Computed values

ordered Ge$_{0.75}$Sn$_{0.25}$Se$_{0.25}$Te$_{0.75}$ [P4/mmm, No. 123] | OFR2 | calculated E$_{gap}$ 0.00 eV
CuZn$_{2}$GaTe$_{4}$ [I$\bar{4}$2m, No. 121] | optB88-vdW | calculated E$_{gap}$ 0.47 eV
Cs$_{3}$F$_{2}$Br [P$\bar{3}$m1, No. 164], (10$\bar{1}$0) biaxial strain, ε = -4.5% | HSE06 | calculated E$_{gap}$ 5.57 eV
potassium hexafluorostannate(IV) [P$\bar{3}$1m, No. 162] | DD-RSH-CAM | calculated E$_{gap}$ 13.02 eV
Ba$_{2}$SrPbS$_{4}$ [P2/m, No. 10] | MS2 | calculated E$_{gap}$ 2.41 eV
enargite-type copper thiophosphate, (010) biaxial strain, ε = -1% | LDA | calculated E$_{gap}$ 1.19 eV
GaB2P2Sb [P3m1] | sX-LDA | calculated E$_{gap}$ 0.55 eV
AlPdGa [P$\bar{6}$m2, No. 187] | HSE06 | calculated E$_{gap}$ 0.00 eV
HfNbN$_{2}$ [P$\bar{6}$m2, No. 187], (1+1) SL | HSE06 | calculated E$_{gap}$ 0.00 eV
dehydroxylated pyrophyllite (Al2Si4O11) [P-1] | HSE06+D3(BJ) | calculated E$_{gap}$ 6.18 eV
ZnZrIrNi [F-43m] | PBEsol | calculated E$_{gap}$ 0.00 eV
Cs$_{2}$CdZrO$_{4}$ [I$\bar{4}$, No. 82] | DD-r2SCANH | calculated E$_{gap}$ 5.94 eV
OsSi$_{4}$P$_{4}$ [P1, No. 1], +1.5% [010] uniaxial strain | PBEsol | calculated E$_{gap}$ 1.34 eV
Pt2SSeTe2 [Cm] | HSE12 | calculated E$_{gap}$ 0.00 eV
Ga5N2AsSb2 [Cm] | PBEsol | calculated E$_{gap}$ 0.00 eV
ordered Zn$_{0.4}$Cd$_{0.6}$Te [I$\bar{4}$m2, No. 119] | HSE06 | calculated E$_{gap}$ 1.71 eV [expt.: Zn0.4Cd0.6Te (alloy, F-43m): band gap = 1.84 eV (film, 4.5 K, exciton photoluminescence plus binding energy)]